{"formula": "cobalt lead hydride (CoPbH3)", "sg": "Cmcm", "case": "+2.4% biaxial strain parallel to (010), zero out-of-plane strain", "xc": "rVV10", "remark": "doubtful", "minimum first-shell distance around H [Å]": 0.900}
{"formula": "HgTi3 intermetallic", "sg": "Pm-3m", "xc": "PET-OMAD-S (machine-learned potential)", "B0 [GPa]": 120}
{"formula": "SnSi5Ge6", "sg": "P3m1", "case": "under biaxial strain of +1.5% in the (0001) plane", "xc": "r2SCAN", "mean atomic volume [Å³/atom]": 23.1}
{"formula": "NaSr2SiI", "sg": "P4mm", "case": "+2% uniaxial strain along [001]", "xc": "PBEsol", "lowest Γ-point phonon frequency excluding acoustic modes (imaginary reported as negative) [1/cm]": 43.41}
{"formula": "Zn2Mg2SeTe3", "sg": "Pmm2", "case": "sheared by +5.4% between the [001] and [010] axes", "xc": "PBE0@PBE", "calculated band-gap energy [eV]": 2.70}
{"formula": "indium gallium aluminum oxide (InGa2AlO6)", "sg": "R3", "case": "under uniaxial strain of -3% in the [11-20] direction", "xc": "PBEsol", "elastic strain energy [meV per atom]": 7.944, "σ_uniaxial (tensile > 0) [GPa]": -8.059}
{"formula": "Ga2Ge2O7", "sg": "C2/c", "xc": "PET-OMAD-S (machine-learned potential)", "mean atomic volume [Å³/atom]": 12.1}
{"formula": "CoRu intermetallic", "sg": "P4/nmm", "xc": "PET-OMat-S (machine-learned potential)", "mean atomic volume [Å³/atom]": 12.4}
{"formula": "CuPt-ordered GaAlAs2", "sg": "R3m", "case": "+3% uniaxial strain along [1-100], other dimensions held", "xc": "PET-OMat-S (machine-learned potential)", "elastic strain energy [meV per atom]": 7.893, "σ_uniaxial (tensile > 0) [GPa]": 3.486}
{"formula": "ordered Hf0.5Zr0.5N", "sg": "P-6m2", "case": "-3.6% biaxial strain parallel to (0001), zero out-of-plane strain", "xc": "rSCAN", "D(E) averaged from about 0.2 eV below to about 0.2 eV above EF [states/eV per atom]": 0.255}
{"formula": "trisodium bismuthide", "sg": "Fm-3m", "xc": "PBEsol", "lowest Γ-point phonon frequency excluding acoustic modes (imaginary reported as negative) [1/cm]": 74.73}
{"formula": "indium manganese tin telluride (In2MnSnTe4)", "sg": "I-42m", "xc": "PET-OMat-S (machine-learned potential)", "mean atomic volume [Å³/atom]": 32.6}
{"formula": "HfNiPb", "sg": "F-43m", "xc": "PBE", "remark": "doubtful: the gap is so narrow that the bands may be inverted", "conduction-band effective mass [m0]": 0.51}
{"formula": "Zr4S7Se", "sg": "R3m", "xc": "PBE", "calculated Eg^dir [eV]": 0.384}
{"formula": "FeSi-type ruthenium monosilicide", "xc": "PET-MAD-S 1.6 (machine-learned potential)", "lowest Γ-point phonon frequency excluding acoustic modes (imaginary reported as negative) [1/cm]": 137.2}
{"formula": "ordered In0.25Ga0.75Te", "sg": "P3m1", "xc": "PBE0@PBE", "calculated Eg^dir [eV]": 1.467}
{"formula": "indium lithium oxide (In3Li5O4)", "sg": "Pm", "xc": "PBE", "mean atomic volume [Å³/atom]": 15.5}
{"formula": "ordered GaP0.5As0.5", "sg": "Pmn2_1", "xc": "PBEsol", "conduction-band effective mass [m0]": 0.07}
{"formula": "ZrTa5C6", "sg": "P-3m1", "xc": "PBEsol", "formation energy from the elements [eV per atom]": -0.73}
{"formula": "Ti2Al3N3O4", "sg": "I-4m2", "xc": "PBEsol", "mean atomic volume [Å³/atom]": 10.7}
{"formula": "AuNaC2N2", "sg": "R-3", "xc": "SevenNet-0 (machine-learned potential)", "B0 [GPa]": 23}
{"formula": "lanthanum gallium oxide", "sg": "Imma", "case": "under uniaxial strain of -1.5% in the [001] direction", "xc": "PBE+D3", "harmonic average of the effective mass of holes over crystal directions [m0]": 1.449, "elastic strain energy [meV per atom]": 2.164, "σ_uniaxial (tensile > 0) [GPa]": -3.796}
{"formula": "ordered W0.5Mo0.5Se2", "sg": "P-6m2", "case": "under biaxial strain of -1.2% in the (0001) plane", "xc": "vdW-DF-cx", "calculated band-gap energy [eV]": 0.79, "lab value": "W0.5Mo0.5Se2 (monolayer, P63/mmc): optical gap = 1.65 eV (monolayer, 12 K, photoluminescence)"}
{"formula": "Co4GeSi3", "sg": "R3", "case": "+2% biaxial strain in the (10-10) plane", "xc": "GFN1-xTB (tight binding)", "elastic strain energy [meV per atom]": 7.770, "direction-averaged in-plane stress σip (positive for tension) [GPa]": 5.162}